First-principles data

Crystal; Space group; Case; measured; Theory; Atomic volume [Å^3/atom]
TaNbWZn intermetallic; I4/mmm; -; -; r2SCAN; 16
MoN2F4; P-1; +0.8% uniaxial strain parallel to [100]; -; rVV10; 16
zinc-blende GaAs; F-43m; +2% biaxial strain in the (110) plane; unstrained GaAs (F-43m): volume 22.59 Å³/atom (diffraction); GFN1-xTB (tight binding); 25
Zn2BeSeTe2; Imm2; -; -; HSE06; 25
IrB; P63/mmc; -; -; rMS-RPBEl; 10
PdSiS4; P-1; -; -; SCAN+rVV10; 19
Tl2HSBr; P21/m; +1% uniaxial strain along [100]; -; r2SCAN; 27
SnGeSi2O8; Cmmm; -; -; PET-OMat-S (machine-learned potential); 10
In4NAs3; Cm; -; -; PET-OMat-S (machine-learned potential); 26
TaZnGa2; P4/mmm; -; -; r2SCAN; 15
Nb2MoRu intermetallic; P4/mmm; -; -; vdW-DF2; 17
Ga3AlN4; P3m1; -2.4% biaxial strain in the (0001) plane; -; PET-MAD-S 1.6 (machine-learned potential); 11
15R-ZnS; R3m; -; volume 19.85 Å³/atom (15-layer polytype, diffraction); r2SCAN; 20
Sr2AsBr; R-3m; under biaxial strain of +3.6% in the (0001) plane; -; r2SCAN; 35
K3H2F; Immm; pressurized to 3 GPa; -; LDA; 17
InAl3N2PAs; P1; -; -; CHGNet 0.3.0 (machine-learned potential); 17
YHSe2; Pmn21; -; -; MACE-MPA-0+D3(BJ) (machine-learned potential); 24
HgTiO3 (mercury titanium oxide); R-3; -; -; PBEsol; 12
Cs2AuCl; Cmcm; +1.2% biaxial strain in the (001) plane; -; HSE06; 44
MgZn2O3 (magnesium zinc oxide); Cc; -; -; MACE-MPA-0+D3(BJ) (machine-learned potential); 12
HfAu2 intermetallic; P6/mmm; -; -; HISS; 18
MgSnF6 (magnesium tin fluoride); Fm-3m; -; -; PET-MAD-S 1.6 (machine-learned potential); 15
B20 AlPt; -; -; -; r2SCAN+SOC; 14
gamma-TaNO; -; under biaxial strain of -2.4% in the (100) plane; unstrained TaNO (C2/m): volume 13.51 Å³/atom (diffraction); r2SCAN+SOC; 13